First-principles data

1. 3R-TaS₂, -3% uniaxial strain along [0001], other dimensions held: HSE06+D3(BJ) (remark: without LO-TO splitting) highest optical phonon frequency at Γ 430 cm^-1 [measured: unstrained TaS2 (2H, P63/mmc): highest zone-centre phonon 404 cm⁻¹ (single crystal, 300 K, Raman spectroscopy)]
2. Ra4S3O (space group C2/m): PBEsol volume per atom 30.7 Å3/atom